Simulation summary

A (110) film of RuNiAl2 (about 10 Å thick, with Si for the outermost Al) was studied in r2SCAN, where its density of states within about 0.2 eV of the Fermi energy equals 0.252 states/eV per atom.
A two-dimensional crystal of orthorhombic germanium(II) sulfide (2-layer slab) was studied in PBE0@PBE, where its ionisation energy equals 5.49 eV. Experimentally, GeS (orthorhombic layered, Pnma) has an ionisation energy of 5.74 eV (XPS).
Within r²SCAN+rVV10, a tantalum dopant on a niobium site (next to 4 S and 2 Se) in WNbSSe3 [Pmm2] (site fraction 1/4) (remark: doubtful: the cells may differ in a second way, such as a distortion that only some of them made, so their differences needn't come from the stated change) is found to have a density of states within about 0.4 eV of the Fermi energy of 0.359 states/eV per atom.
The (11-20) surface of InGaP2 [P3m1] (6.0 Å film) was studied in HSE06@PBE, where its conduction band minimum below the vacuum level equals 4.18 eV.
Within PBE, the (11-20) facet of AlBNP [P3m1] (slab thickness = 9.5 Å) is found to have an average nearest-neighbor distance of 1.722 Å, a slab thickness between the outermost nuclei of 8.465 Å and a min. internuclear distance of 1.416 Å.
Within PBEsol, the (100) facet of double perovskite strontium magnesium tungstate [I4/m] (slab thickness = 11.1 Å) is found to have a conduction band minimum below the vacuum level of 3.59 eV.
An antimony dopant on a tin site in PtSnS4 [P-3m1] (1-in-4 doping, with +2% equibiaxial strain parallel to (0001)) was studied in PET-OMAD-S+D3(BJ) (machine-learned potential) (remark: doubtful: it relaxed to a cell whose proportions differ from the given one's by over 8%), where its substitution energy equals 0.93 eV.
The (010) facet of W3Nb2 [Fmmm] (slab thickness = 9.1 Å) was studied in PBE, where its density of states within about 0.2 eV of the Fermi energy equals 0.797 states/eV per atom.
Within PBEsol, the (010) facet of InScY2N4 [C2/m] (slab thickness = 6.7 Å) is found to have a calculated lowest direct bandgap of 0.880 eV.
WMoSSe3 [P3m1] was studied in r²SCAN+rVV10, where its calculated largest energy gap near the Fermi level equals 0.562 eV and its calculated energy separation between the highest filled and lowest empty states equals 0.562 eV.
A neutral titanium-on-germanium antisite in NiTiGe [Pnma] (relative to the pure elements, supercell of 24 atoms) was studied in PBEsol, where its formation energy equals 2.93 eV.
The (11-20) facet of CoIrSi4 [R-3m] (slab thickness = 3.9 Å) was studied in PBE, where its surface energy γ equals 1.40 J/m².